First-principles data

Task: estimate the PBE result for SnTiFe2H2 (Amm2).
Answer: D(E) averaged from about 0.2 eV below to about 0.2 eV above E_F 0.590 states/eV per atom, spin polarization near the Fermi level -41.17 % and largest atomic spin magnetic moment 1.443 μ_B

Task: estimate the r2SCAN result for FePtNi6 (P4/mmm).
Answer: D(E) averaged from about 0.2 eV below to about 0.2 eV above E_F 0.993 states/eV per atom, spin polarization near the Fermi level -67.65 % and largest atomic spin magnetic moment 3.090 μ_B

Task: estimate the PBEsol result for intermetallic NiPt (P4/mmm) (on the lattice of NiFe).
Answer: D(E) averaged from about 0.2 eV below to about 0.2 eV above E_F 1.519 states/eV per atom, Fermi-surface average of v_F 3.474 10⁵ m/s and largest atomic spin magnetic moment 0.000 μ_B
Experimentally, unstrained Ni0.5Pt0.5 (alloy, Fm-3m) has an ordered moment of 0.28 μB (for Ni, magnetic diffuse neutron scattering).

Q: What does LDA give for intermetallic Cu₄Al₃ (C2/m) (+2% biaxial strain in the (001) plane, other dimensions held)?
A: The D(E) averaged from about 0.2 eV below to about 0.2 eV above E_F is 0.276 states/eV per atom.

Task: estimate the PBEsol result for the hafnium molybdenum nitride HfMoN₂ (P6̄m2) (+0.8% uniaxial strain along [1-100]).
Answer: D(E) averaged from about 0.2 eV below to about 0.2 eV above E_F 0.437 states/eV per atom, elastic strain energy 0.382 meV atom⁻¹ and tension-positive uniaxial stress 1.167 GPa

Q: What does PBE give for the vanadium nickel silicide VNiSi (F4̄3m)?
A: The D(E) averaged from about 0.2 eV below to about 0.2 eV above E_F is 1.323 states/eV per atom, the Fermi-surface average of v_F is 1.348 10⁵ m/s, the spin polarization near the Fermi level is 84.22 % and the largest atomic spin magnetic moment is 0.792 μ_B.

Task: estimate the r2SCAN result for the lanthanum nickel cadmium antimonide La₂NiCdSb₄ (P4̄m2) (remark: doubtful).
Answer: D(E) averaged from about 0.2 eV below to about 0.2 eV above E_F 0.335 states/eV per atom

Task: estimate the PBEsol result for the palladium titanium nitride PdTiN₂ (P6₃/mmc) (on the lattice of CuTiN2).
Answer: D(E) averaged from about 0.2 eV below to about 0.2 eV above E_F 0.512 states/eV per atom

Task: estimate the PW91 result for Ga₂TeS (P4/mmm) (remark: doubtful).
Answer: D(E) averaged from about 0.2 eV below to about 0.2 eV above E_F 0.398 states/eV per atom and Fermi-surface average of v_F 6.918 10⁵ m/s

Q: What does LDA give for Ta4NbN5 (Amm2)?
A: The D(E) averaged from about 0.2 eV below to about 0.2 eV above E_F is 0.051 states/eV per atom.

Task: estimate the LDA result for intermetallic Pd₂Au (Immm) (+6.75% shear strain between [100] and [010]).
Answer: D(E) averaged from about 0.2 eV below to about 0.2 eV above E_F 1.308 states/eV per atom

Q: What does revPBE give for cubic Laves phase NbCr₂ (-2% biaxial strain in the (111) plane)?
A: The D(E) averaged from about 0.2 eV below to about 0.2 eV above E_F is 1.072 states/eV per atom.

Q: What does PBEsol give for NiAs-type PtSn (P63/mmc) (-3% uniaxial strain along [11-20], other dimensions held)?
A: The D(E) averaged from about 0.2 eV below to about 0.2 eV above E_F is 0.354 states/eV per atom, the Fermi-surface average of v_F is 9.844 10⁵ m/s, the elastic strain energy is 10.72 meV atom⁻¹ and the tension-positive uniaxial stress is -5.880 GPa.

Task: estimate the r2SCAN result for a freestanding sheet of WPI (+3% biaxial strain in its plane) (remark: doubtful).
Answer: D(E) averaged from about 0.2 eV below to about 0.2 eV above E_F 0.361 states/eV per atom

Task: estimate the PBEsol result for intermetallic Ca₃Pb (Pm3̄m) (+1% biaxial strain in the (110) plane) (remark: doubtful: the average over energy may be far from the value at the Fermi level itself, and can even change the other way).
Answer: D(E) averaged from about 0.2 eV below to about 0.2 eV above E_F 0.703 states/eV per atom and Fermi-surface average of v_F 1.716 10⁵ m/s

Q: What does RPBE give for the cobalt nickel silicide CoNi₂Si₆ (I4/mmm) (+6.75% shear strain between [001] and [100])?
A: The D(E) averaged from about 0.2 eV below to about 0.2 eV above E_F is 0.185 states/eV per atom.

Task: estimate the PBE result for the cadmium manganese telluride CdMn₃Te₄ (P3̄m1) (+3% uniaxial strain along [11-20]) (remark: not the ground state).
Answer: D(E) averaged from about 0.2 eV below to about 0.2 eV above E_F 0.560 states/eV per atom, spin polarization near the Fermi level 19.84 %, largest atomic spin magnetic moment 3.988 μ_B, elastic strain energy 2.616 meV atom⁻¹ and tension-positive uniaxial stress 1.193 GPa

Q: What does PBEsol give for the manganese nickel silver phosphide Mn₃Ni₂AgP₃ (Amm2) (-1.6% biaxial strain in the (001) plane)?
A: The D(E) averaged from about 0.2 eV below to about 0.2 eV above E_F is 0.613 states/eV per atom, the spin polarization near the Fermi level is -32.54 %, the largest atomic spin magnetic moment is 2.027 μ_B, the elastic strain energy is 3.531 meV atom⁻¹ and the average in-plane normal stress (+ tensile, − compressive) is -2.675 GPa.

Q: What does rev-vdW-DF2 give for TaMoS₃Se (P3m1) (+2% biaxial strain in the (0001) plane)?
A: The D(E) averaged from about 0.2 eV below to about 0.2 eV above E_F is 0.433 states/eV per atom, the elastic strain energy is 11.79 meV atom⁻¹ and the average in-plane normal stress (+ tensile, − compressive) is 4.648 GPa.

Task: estimate the PBEsol result for intermetallic TiTaRu₂ (P4/mmm) (+1.5% shear strain between [100] and [001]).
Answer: D(E) averaged from about 0.2 eV below to about 0.2 eV above E_F 0.775 states/eV per atom, Fermi-surface average of v_F 3.293 10⁵ m/s, elastic strain energy 0.978 meV atom⁻¹ and shear component of the stress tensor 1.426 GPa

Q: What does PBEsol give for intermetallic Ti₂GaAl (P4/mmm) (+4.5% uniaxial strain along [110])?
A: The D(E) averaged from about 0.2 eV below to about 0.2 eV above E_F is 0.864 states/eV per atom and the Fermi-surface average of v_F is 3.385 10⁵ m/s.

Q: What does PBE give for RuNiGeSi (Pm) (on the lattice of CoNiGeSi) (remark: doubtful)?
A: The D(E) averaged from about 0.2 eV below to about 0.2 eV above E_F is 0.255 states/eV per atom.

Task: estimate the PBEsol result for intermetallic PtPd₂Cd (C2/m) (+2.25% biaxial strain in the (100) plane, other dimensions held).
Answer: D(E) averaged from about 0.2 eV below to about 0.2 eV above E_F 0.896 states/eV per atom, Fermi-surface average of v_F 3.138 10⁵ m/s and average in-plane normal stress (+ tensile, − compressive) 7.784 GPa

Task: estimate the MS2 result for WN (P-6m2) (on the lattice of TaN).
Answer: D(E) averaged from about 0.2 eV below to about 0.2 eV above E_F 0.549 states/eV per atom and Fermi-surface average of v_F 6.584 10⁵ m/s